When anatase TiO2:Al,Sb (1 Al and 1 Sb at Ti sites, 8-formula-unit cell) (lowest in energy of the arrangements tried, relaxed to σ_ij = 0, P-42m space group, indexed on the ideal anatase cell with a ≤ b) is calculated with DFT (PBEsol) (remark: not checked against measurements), the cell parameter a is 3.763 Å, the b-axis lattice constant is 3.763 Å, the lattice parameter c is 9.671 Å and the V/Z is 34.24 Å^3.
When Pca2₁ ZrO2 with 6.25% Mg on cation sites, compensated by vacancies on 3.12% of O sites ((001) layer biaxially strained by +2%, one Zr30Mg2O62 quasirandom cell, no configurational averaging) is calculated with r2SCAN meta-GGA (remark: not checked against measurements; the polar phase is strongly distorted), the unit-cell parameter a is 5.362 Å, the b lattice parameter is 5.179 Å and the lattice constant c is 5.056 Å.
When Sc-substituted wurtzite AlN (41.7% of all cation sites) with neighboring c-plane cation layers filled one by one (σ = 0, Al28Sc20N48 supercell) is calculated with r2SCAN meta-GGA, the unit-cell parameter a is 3.272 Å and the lattice constant c is 5.175 Å.
As measured, LiPtGa2 (Fm-3m) has a = 6.055 Å (diffraction). When LiPtGa2 (Fm-3m) is calculated with DFT (PBEsol), the a-axis lattice constant is 6.086 Å.
We ran DFT-LDA on layered hexagonal (held flat) AlN with Gd on 33.3% of the cation sites (clamped to the wurtzite phase's (0001) plane at -2% biaxial strain, one quasi-random Al32Gd16N48 cell) (remark: not checked against measurements) and found that its unit-cell parameter a is 3.260 Å and its lattice constant c is 5.244 Å.
We ran r2SCAN meta-GGA on Pca2₁ HfO2 with 9.38% Mg on cation sites, compensated by vacancies on 4.69% of O sites (fully relaxed, single Hf29Mg3O61 SQS) (remark: not checked against measurements) and found that its unit-cell parameter a is 5.204 Å, its b lattice parameter is 5.032 Å and its lattice constant c is 5.064 Å.
We ran r2SCAN+rVV10 on cubic (B1) GaN with 6.25% Be on the cation sublattice and 2.08% compensating vacancies on the N sublattice (fully relaxed, single Ga45Be3N47 SQS) (remark: not checked against measurements) and found that its unit-cell parameter a is 4.214 Å.
We ran DFT (PBEsol) on anatase TiO2 with 4 In for Ti and 4 Sb for Ti in 8 formula units (lowest arrangement found, stress-free, space group I-4m2, the ideal anatase cell's axes a ≤ b) (remark: not checked against measurements) and found that its cell parameter a is 3.972 Å, its b-axis lattice constant is 3.972 Å, its lattice parameter c is 10.585 Å and its V/Z is 41.76 Å^3.
When wurtzite AlN doped with 25% Sc on the cation sites ((0001) layer biaxially strained by +1%, one Al36Sc12N48 quasirandom cell, no configurational averaging) is calculated with DFT-LDA (remark: not checked against measurements), the unit-cell parameter a is 3.235 Å and the lattice constant c is 4.878 Å.
We ran DFT (PBEsol) on perovskite SrTiO3:Ba (1 Ba_Sr per 4 f.u.) ((110) film clamped to the lattice of SrRuO3, space group Pm, pseudocubic axes a ≤ b) (remark: not checked against measurements; functionals give different space groups; for one orientation of the dopants) and found that its cell parameter a is 3.917 Å, its b-axis lattice constant is 3.917 Å, its lattice parameter c is 3.900 Å, its V/Z is 59.83 Å^3, its avg. ∠M–X–M (X = anion linking MX₆ octahedra) is 174.9 deg and its largest absolute difference between a cell angle and 90° is 0.5 deg.
We ran r2SCAN meta-GGA on wurtzite AlN doped with 8.33% La on the cation sites ((0001) layer biaxially strained by -1%, one Al44La4N48 quasirandom cell, no configurational averaging) (remark: not checked against measurements) and found that its unit-cell parameter a is 3.152 Å and its lattice constant c is 5.114 Å.
In the lab, Ru2Si2Y (I4/mmm) shows a = 4.158, c = 9.546 Å (ThCr2Si2-type body-centered tetragonal, quoted experimental structure). When Ru2Si2Y (I4/mmm) is calculated with r2SCAN meta-GGA, the a-axis lattice constant is 4.165 Å and the lattice parameter c is 9.539 Å.
When zinc blende GaN doped with 41.7% Gd on the cation sites (fully relaxed, single Ga28Gd20N48 SQS) is calculated with DFT-LDA (remark: not checked against measurements), the unit-cell parameter a is 4.773 Å.
When rock salt Ga0.75Sc0.25N with Al on 25% of the cation sites (stress-free, one quasi-random Ga24Sc12Al12N48 cell) is calculated with DFT-LDA, the unit-cell parameter a is 4.216 Å.
Experiment gives BaNb7O9 (P4/mmm) a = 4.195, c = 12.426 Å (diffraction). We ran r2SCAN meta-GGA on BaNb7O9 (P4/mmm) and found that its a-axis lattice constant is 4.200 Å and its lattice parameter c is 12.447 Å.
When a rutile TiO2 supercell (8 formula units) with 1 Mg and 2 Sb substituting for Ti atoms (lowest-energy ordering found, stress-free Imm2 structure, ideal rutile setting with a ≤ b) is calculated with DFT (PBEsol) (remark: not checked against measurements; its symmetry isn't settled), the cell parameter a is 4.629 Å, the b-axis lattice constant is 4.629 Å, the lattice parameter c is 3.019 Å, the V/Z is 32.35 Å^3 and the largest absolute difference between a cell angle and 90° is 0.4 deg.
When polar orthorhombic (Pca21) ZrO2 with uncompensated vacancies on 4.69% of the O sites (stress-free, Zr32O61 cell) is calculated with r2SCAN+rVV10 (remark: not checked against measurements), the unit-cell parameter a is 5.268 Å, the b lattice parameter is 5.064 Å and the lattice constant c is 5.052 Å.
We ran r2SCAN meta-GGA on polar orthorhombic (Pca21) Hf0.5Zr0.5O2 with Sc on 6.25% of the cation sites, compensating vacancies on 1.56% of the O sites and uncompensated vacancies on 1.56% of the O sites (stress-free, one quasi-random Hf15Zr15Sc2O62 cell) (remark: not checked against measurements) and found that its unit-cell parameter a is 5.259 Å, its b lattice parameter is 5.051 Å and its lattice constant c is 5.080 Å.
When GdScO3 (perovskite) (epitaxial (001) film, +1% in-plane biaxial strain, P21/m symmetry, axes a_pc ≤ b_pc) is calculated with r2SCAN+rVV10 (remark: not checked against measurements), the cell parameter a is 3.989 Å, the b-axis lattice constant is 3.989 Å, the lattice parameter c is 3.921 Å, the V/Z is 62.30 Å^3, the avg. ∠M–X–M (X = anion linking MX₆ octahedra) is 141.1 deg and the largest absolute difference between a cell angle and 90° is 2.9 deg.
Measurements on CuMgSn (F-43m) find a = 6.224 Å (diffraction). We ran r2SCAN meta-GGA on CuMgSn (F-43m) and found that its a-axis lattice constant is 6.178 Å.
We ran r2SCAN meta-GGA on CGaY3 (Pm-3m) and found that its a-axis lattice constant is 4.855 Å.
We ran r2SCAN+rVV10 on wurtzite Al0.75Sc0.25N:Ge with 6.25% cation-site substitution and 2.08% of cation sites vacant for charge compensation (fully relaxed, single Al32Sc12Ge3N48 SQS) (remark: not checked against measurements) and found that its unit-cell parameter a is 3.224 Å and its lattice constant c is 5.014 Å.
We ran r2SCAN+rVV10 on Ruddlesden-Popper-type Ba3Zr2O7 (SG I4/mmm, stress = 0, ideal RP axes a ≤ b) (remark: functionals give different space groups) and found that its cell parameter a is 4.191 Å, its b-axis lattice constant is 4.191 Å, its lattice parameter c is 21.789 Å and its V/Z is 191.40 Å^3.
When PbTiO3 (perovskite) (epitaxial (001) film, -3% in-plane biaxial strain, P4mm symmetry, axes a_pc ≤ b_pc) is calculated with r2SCAN+rVV10 (remark: not checked against measurements; functionals give different forms of the perovskite cell), the cell parameter a is 3.866 Å, the b-axis lattice constant is 3.866 Å, the lattice parameter c is 4.244 Å, the V/Z is 63.45 Å^3 and the avg. ∠M–X–M (X = anion linking MX₆ octahedra) is 165.5 deg.
When ZrO2:Ge (Pca2₁, Ge on 6.25% of cation sites) ((111) layer biaxially strained by +1%, one Zr30Ge2O64 quasirandom cell, no configurational averaging) is calculated with DFT (PBEsol) (remark: not checked against measurements), the unit-cell parameter a is 5.311 Å, the b lattice parameter is 5.041 Å and the lattice constant c is 5.064 Å.
We ran r2SCAN+rVV10 on wurtzite GaN with Mg on 25% of the cation sites and Zr on 25% of the cation sites (stress-free, one quasi-random Ga24Mg12Zr12N48 cell) (remark: not checked against measurements) and found that its unit-cell parameter a is 3.353 Å and its lattice constant c is 5.178 Å.
We ran DFT-LDA on wurtzite-structure AlN containing 16.7 at.% calcium and 16.7 at.% silicon relative to total cations ((0001) layer biaxially strained by -3%, one Al32Ca8Si8N48 quasirandom cell, no configurational averaging) (remark: not checked against measurements) and found that its unit-cell parameter a is 3.067 Å and its lattice constant c is 5.143 Å.
When B-doped rutile TiO2 with 2 B replacing Ti and 1 O vacancy per 12 formula units (most stable of the configurations tested, unstressed P1 structure, axes as in ideal rutile with a ≤ b) is calculated with DFT (PBEsol) (remark: not checked against measurements; the rutile cell is partly reconstructed; the rutile cell can't hold a distortion that may lower it), the cell parameter a is 4.532 Å, the b-axis lattice constant is 4.675 Å, the lattice parameter c is 2.899 Å, the V/Z is 30.71 Å^3 and the largest absolute difference between a cell angle and 90° is 0.6 deg.
When zinc blende Al0.75Sc0.25N doped with 2.08% In on the cation sites (fully relaxed, single Al35Sc12InN48 SQS) is calculated with DFT (PBEsol) (remark: not checked against measurements), the unit-cell parameter a is 4.506 Å.
We ran r2SCAN+rVV10 on wurtzite Al0.083In0.917N, 180° domain wall, (10-10) wall plane (zigzag IDB*, single disorder realization, 216 sites) and found that its monodomain lattice parameter a is 3.498 Å and its single-domain lattice constant c is 5.648 Å.
In experiments on LiPd2Sn (Fm-3m), a = 6.264 Å (Heusler L21, 300 K, powder XRD). When LiPd2Sn (Fm-3m) is calculated with DFT (PBEsol) (remark: the lattice has imaginary phonons at 295 K in one or more functionals), the a-axis lattice constant is 6.2515 Å.
As measured, Cs5Hg19 (I4/m) has a = 11.803, c = 10.814 Å. We ran r2SCAN meta-GGA on Cs5Hg19 (I4/m) and found that its a-axis lattice constant is 12.087 Å and its lattice parameter c is 11.020 Å.